DFT results

Compound	Space group	System	Functional	Remark	Result	measured
TaRuO4	Cmmm	-	CHGNet 0.3.0 (machine-learned potential)	-	volume 11.6 Å³ per atom	-
Pb2CdAs2	Cmc21	+4.5% shear strain between [100] and [001]	PBE	-	mean distance to the nearest neighbour 2.844 Å; shortest distance from Pb to its first shell of neighbours 2.980 Å; longest distance from Pb to its first shell of neighbours 3.248 Å	-
HfO2	P42/nmc	(100)-plane biaxial strain: -1.2%	HSE06@PBE	-	calculated band gap 6.47 eV	unstrained HfO2 (amorphous): band gap 5.7 eV (electron energy loss spectroscopy)
ScAlO3	R32	(10-10)-plane biaxial strain: +0.75%	LDA	-	calculated band gap 4.20 eV	-
LuLaRu6Si4	P6/mmm	-3% biaxial strain in the (0001) plane	PET-OMAD-S (machine-learned potential)	-	energy relative to the unstrained cell 20.33 meV/atom; mean in-plane stress, positive in tension -7.449 GPa	-
GaAl3N4	P3m1	ε_biax = -1.5% in the (0001) plane, all other strains zero	PBEsol	-	mean distance to the nearest neighbour 1.882 Å; shortest distance from Al to its first shell of neighbours 1.876 Å; longest distance from Al to its first shell of neighbours 1.888 Å	-
MgFeF4	Cmmm	-	PBEsol	-	bulk modulus 105 GPa	-
cubic Cs3Sb	Fm-3m	+2.4% [110] uniaxial strain	PBEsol	without LO-TO splitting	top optical phonon 75 cm⁻¹	-
AuAg7InSn	Pm	ε = +1.6% along [001], all other strain components zero	r2SCAN	-	mean distance to the nearest neighbour 2.894 Å; shortest distance from In to its first shell of neighbours 2.966 Å; longest distance from In to its first shell of neighbours 3.202 Å	-
TiMoN2	P-6m2	on the lattice of HfMoN2	PBEsol	-	mean distance to the nearest neighbour 2.084 Å; mean distance from the Ti site to its 5 nearest neighbours 2.127 Å	-
zinc-blende AlAs	F-43m	(110)-plane biaxial strain: -1.5%	PET-OMAD-S (machine-learned potential)	-	volume 22.4 Å³ per atom	unstrained AlAs (F-43m): volume 22.67 Å³/atom (diffraction)
In2GaAlO6	R3	(11-20)-plane biaxial strain: +0.75%	SevenNet-l3i5 (machine-learned potential)	-	volume 11.1 Å³ per atom	-